DFT results

- LaMnAl3 [Pm-3m]: GGA-PBEsol volume 19 Å³ per atom
- Zr3Si2Ge [C2/c]: r²SCAN volume 18 Å³ per atom
- BaMgAuGa2 [Imm2]: r2SCAN+SOC volume 24 Å³ per atom
- Sc2Ir6B [Fm-3m]: TM volume 14 Å³ per atom
- Cu12AlAg3 [Immm]: PET-OMAD-S (machine-learned potential) volume 13 Å³ per atom
- Ta4CN [C2/m]: r2SCAN+D3(BJ) volume 13 Å³ per atom
- Sr8Ir4CoPt3 [R3m]: GGA-PBEsol volume 32 Å³ per atom
- K2NaYCl6 [R-3]: GGA-PBEsol volume 29 Å³ per atom
- Ni7Ge2Si [I4/mmm]: GGA-PBEsol volume 12 Å³ per atom
- strontium peroxide [Immm]: GGA-PBEsol volume 15 Å³ per atom; vs measured: SrO2 (I4/mmm): volume = 13.76 Å³/atom (diffraction)
- PdZn5 [Cmmm]: PET-MAD-S 1.6 (machine-learned potential) volume 14 Å³ per atom
- IrSbAs [P21/c]: PET-MAD-S 1.6+D3(BJ) (machine-learned potential) volume 20 Å³ per atom
- ScTi2Sb [Cmcm]: GGA-PBEsol volume 20 Å³ per atom
- NbCoAl5 [P4/mmm]: GGA-PBEsol volume 15 Å³ per atom
- Zr8NbMoGa6 [I-42m]: MACE-MPA-0 (machine-learned potential) volume 19 Å³ per atom
- Pt3Ni [I4/mmm]: MEAM (force field) volume 14 Å³ per atom
- BaGa4 [I4/mmm]: PET-MAD-S 1.6 (machine-learned potential) volume 22 Å³ per atom; vs measured: volume = 22.48 Å³/atom (diffraction)
- ZrTiPd [P4/mmm]: r2SCAN+D3(BJ)-ATM volume 18 Å³ per atom
- copper bismuth oxide [I4/mmm]: GGA-PBEsol volume 14 Å³ per atom; vs measured: Bi2CuO4 (P4/ncc): volume = 15.04 Å³/atom (diffraction)
- ordered CaPdAs0.25P0.75 [Fmm2]: r²SCAN volume 20 Å³ per atom
- Ga2Ge2O7 [C2/m]: GGA-PBEsol volume 11 Å³ per atom
- Ta2RuNiSi2 [R3m]: MACE-MPA-0 (machine-learned potential) volume 16 Å³ per atom
- Na2LiSc6Nb3N12 [Fmm2]: HSE volume 11 Å³ per atom
- Fe5Pt [R-3m]: MACE-MPA-0 (machine-learned potential) (remark: not the ground state; doubtful: it relaxed to a cell whose proportions differ from the given one's by over 8%) volume 15 Å³ per atom